Simulation summary

Zn$_6$Se$_5$O in P31m, #157; r²SCAN; volume 20.5 A^3/atom
HfN in P$\bar{6}$2m, #189; GGA-PBEsol; volume 12.5 A^3/atom [experiment: HfN (Fm-3m): volume = 11.53 Å³/atom (diffraction)]